DFT results

As measured, TiBaS3 (P63/mmc) has a = 6.756, c = 5.798 Å (diffraction). When BaNiO3-type TiBaS3 is calculated with DFT (PBE), the lattice parameter a is 6.786 Å, the c lattice constant is 5.841 Å, the theoretical density is 4.011 g/cm³, the average nearest-neighbor distance is 2.626 Å, the minimum first-shell distance around S is 2.434 Å and the distance from S to its farthest first-shell neighbor is 2.434 Å.

We ran DFT-LDA on NiPdGeSi (space group Pmn21, orthorhombic) and found that its lattice parameter a is 3.352 Å, its lattice constant b is 5.539 Å, its c lattice constant is 5.869 Å, its theoretical density is 8.102 g/cm³ and its average nearest-neighbor distance is 2.360 Å.

When Ga2Co15Pr2 (space group R-3m, rhombohedral) is calculated with DFT (PBE), the lattice parameter a is 8.461 Å and the c lattice constant is 12.31 Å.

We ran DFT (PBEsol) on MoSi2C3 (space group P3m1) and found that its lattice parameter a is 3.087 Å, its c lattice constant is 16.16 Å, its theoretical density is 4.684 g/cm³, its average nearest-neighbor distance is 1.911 Å, its minimum first-shell distance around Si is 1.865 Å and its distance from Si to its farthest first-shell neighbor is 1.953 Å.

As measured, unstrained ZnSe (F-43m) has a density of 5.27 g/cm³ (300 K). We ran DFT (PBEsol) on 4H-ZnSe (space group P63mc) (+1.2% biaxial strain in the (0001) plane) and found that its lattice parameter a is 4.031 Å, its c lattice constant is 12.95 Å, its theoretical density is 5.260 g/cm³, its average nearest-neighbor distance is 2.447 Å, its minimum first-shell distance around Se is 2.443 Å and its distance from Se to its farthest first-shell neighbor is 2.459 Å.

When ordered W0.5Mo0.5S0.25Te1.75 (space group Cm, monoclinic) is calculated with rev-vdW-DF2, the lattice parameter a is 28.65 Å, the lattice constant b is 3.486 Å, the c lattice constant is 6.033 Å, the theoretical density is 8.367 g/cm³, the average nearest-neighbor distance is 2.654 Å and the conventional unit-cell parameter β is 102.1 °.

We ran DFT (PBEsol) on TiYO3 (space group Pm-3m, cubic) and found that its lattice parameter a is 3.842 Å, its theoretical density is 5.412 g/cm³ and its average nearest-neighbor distance is 2.080 Å.

When CaHfTa2O8 (space group P2) (-1.6% uniaxial strain along [001]) is calculated with DFT (PBE), the lattice parameter a is 5.004 Å, the lattice constant b is 5.865 Å, the c lattice constant is 5.181 Å, the theoretical density is 7.741 g/cm³, the average nearest-neighbor distance is 1.981 Å and the minimum first-shell distance around Ta is 1.894 Å.

We ran DFT (PBEsol) on ordered Al0.75Ga0.25N (space group Pm-3m, cubic) (at 16 GPa) and found that its lattice parameter a is 4.022 Å, its theoretical density is 5.274 g/cm³, its average nearest-neighbor distance is 2.011 Å, its minimum first-shell distance around Al is 2.011 Å, its distance from Al to its farthest first-shell neighbor is 2.011 Å and its volume change is -5.428 %.

When Ni2CoFe (space group Pmmm, orthorhombic) (-2% biaxial strain in the (001) plane) is calculated with DFT (PBEsol), the lattice parameter a is 2.392 Å, the lattice constant b is 3.479 Å, the c lattice constant is 4.953 Å, the theoretical density is 9.356 g/cm³, the average nearest-neighbor distance is 2.392 Å and the minimum first-shell distance around Ni is 2.392 Å.

When ordered AlP0.5As0.5 (space group Pm, monoclinic) is calculated with DFT (PBE), the lattice parameter a is 6.878 Å, the lattice constant b is 3.972 Å, the c lattice constant is 9.730 Å, the theoretical density is 2.996 g/cm³, the average nearest-neighbor distance is 2.414 Å and the conventional unit-cell parameter β is 90.01 °.

When ordered Ca0.5Sr0.5TiO3 (space group Pmm2, orthorhombic) is calculated with DFT (PBE), the lattice parameter a is 3.879 Å, the lattice constant b is 7.755 Å, the c lattice constant is 4.078 Å, the theoretical density is 4.324 g/cm³ and the average nearest-neighbor distance is 2.013 Å.

When Ag3AuCu2Sn2 (space group Amm2) (-1.5% biaxial strain in the (001) plane) is calculated with DFT (PBEsol), the lattice parameter a is 4.528 Å, the lattice constant b is 5.830 Å, the c lattice constant is 10.16 Å, the theoretical density is 10.96 g/cm³, the average nearest-neighbor distance is 2.769 Å and the minimum first-shell distance around Cu is 2.668 Å.

When ordered Zr0.5Ti1.5VN3 (space group Pmm2, orthorhombic) (+1.6% biaxial strain in the (001) plane) is calculated with DFT (PBEsol), the lattice parameter a is 3.038 Å, the lattice constant b is 4.313 Å, the c lattice constant is 8.872 Å, the theoretical density is 6.009 g/cm³, the average nearest-neighbor distance is 2.092 Å and the minimum first-shell distance around N is 2.041 Å.

When VNi3Li2O8 (space group P2/c, monoclinic) is calculated with PBE+U, the lattice parameter a is 5.909 Å, the lattice constant b is 4.909 Å, the c lattice constant is 10.72 Å and the conventional unit-cell parameter β is 108.0 °.

Experimentally, GeO2 (tetragonal, P42/mnm) has a density of 6.229 g/cm³. We ran DFT (PBE) on GeO2 (space group C2/c, monoclinic) and found that its lattice parameter a is 9.246 Å, its lattice constant b is 5.064 Å, its c lattice constant is 9.250 Å, its theoretical density is 3.499 g/cm³, its average nearest-neighbor distance is 1.751 Å and its conventional unit-cell parameter β is 113.5 °.